DFT results

| compound | symmetry | case | functional | result | experimental value |
|---|---|---|---|---|---|
| Nb3WS7Se | No. 156 | external pressure of 3 GPa | PBE+D3(BJ) | unit-cell edge length a 3.245 angstrom; c lattice constant 23.37 angstrom; density 5.970 g/cm^3; mean NN distance 2.447 angstrom; minimum distance from S to its nearest neighbors 2.419 angstrom; longest S–neighbour distance in the first coordination sphere 2.449 angstrom | - |
| D022 titanium trialuminide | - | - | GGA-PBEsol | density of states within about 0.2 eV of the Fermi energy 0.433 states/eV per atom; average Fermi velocity 4.629 10⁵ m/s | - |
| SnPdCuAg | No. 160 | external pressure of 12 GPa | r²SCAN+SOC | density of states within about 0.2 eV of the Fermi energy 0.295 states/eV per atom | - |
| TaNaN2 | No. 166 | in the unit cell of CuTaN2 | GGA-PBE | electron effective mass m* 0.80 m_e | - |
| WFe2B4 | Immm | - | PET-OMat-S (machine-learned potential) | bulk modulus B 294 GPa | - |
| perovskite MgCNi3 | - | - | GGA-PBEsol | unit-cell edge length a 3.774 angstrom; density 6.563 g/cm^3; mean NN distance 2.043 angstrom | a = 3.811 Å (cubic antiperovskite) |
| HfZrPb2O6 | No. 6 | - | GGA-PBEsol | shortest Pb nearest-neighbor distance 2.367 angstrom | - |
| cuprous chromite | No. 12 | - | GGA-PBEsol | cell volume per atom 10.5 Å^3/atom | CuCrO2 (R-3m): volume = 10.91 Å³/atom (diffraction) |